| crystal | space group | theory | formation energy [eV/atom] | observed |
|---|---|---|---|---|
| Cu4Au3Al | P4/mmm | r²SCAN | -0.12 | - |
| Y4AsS3 | Pm-3m | r²SCAN | -2.17 | - |
| BaCd(CO3)2 | R-3 | r2SCANh | -1.96 | - |
| Pd4Cu | I4/mmm | PBEsol | -0.04 | - |
| CoRh2O4 | Fd-3m | r²SCAN | -1.01 | - |
| Ba3IrN3 | P63/m | r²SCAN | -0.62 | - |
| lithium hexahydridoplatinate(IV) (Li2PtH6) | Fm-3m | r²SCAN | -0.42 | - |
| Ga2TeSe2 | Cc | r²SCAN | -0.58 | - |
| Ag4TeSe2 | P1 | r²SCAN | -0.08 | - |
| V2Se3 | C2/m | r2SCAN+rVV10 | -0.85 | - |
| GaNbO4 | C2/m | HSE06 | -2.44 | - |
| TiTa2AlC2 | P63/mmc | r²SCAN | -0.77 | - |
| Co2Mn3O8 | Pmn21 | r²SCAN | -1.81 | - |
| ZrNb3C4 | R-3m | r²SCAN | -0.74 | - |
| Sc3SiSe2 | P-3m1 | r2SCAN+rVV10 | -1.52 | - |
| Cu3AsO4 | I-42m | r²SCAN | -0.71 | - |
| Mn2InW3Se8 | Cm | r²SCAN | -0.49 | - |
| LaBiO3 | R3c | HSE06 | -2.29 | - |
| SrAg2GeTe4 | I222 | r2SCAN+rVV10 | -0.53 | - |
| Sc5Se4S | R-3m | r²SCAN | -1.86 | - |
| La5Ni6In11 | Cmmm | r²SCAN | -0.52 | - |
| Ba3Pd6In5 | Immm | r²SCAN | -0.65 | - |
| rutile titania | - | r²SCAN | -3.33 | formation enthalpy = -225.7 kcal/mol (rutile) |
| Ta4Ir5 | Immm | r²SCAN | -0.65 | - |
| β-gallium oxyhydroxide | - | HSE06 | -1.61 | GaO(OH) (Pnma): formation enthalpy = -705.1 kJ/mol (powder, from solubility measurements and heat-capacity entropy) |
| Zn2GeS4 | I-42m | HSE06 | -0.71 | - |
| BaZrTeO6 | P-31c | r²SCAN | -2.56 | - |
| platinum sesquisulfide (Pt2S3) | R-3m | r2SCAN+D4 | -0.40 | - |
| beta-BFO | - | r²SCAN | -1.46 | - |
| Mg2FeNb2O8 | C2/c | r2SCAN+U | -2.83 | - |
| Bi3Al5O12 | Ia-3d | r²SCAN | -2.52 | - |
| GaGeO3 | P-31m | r²SCAN | -1.80 | - |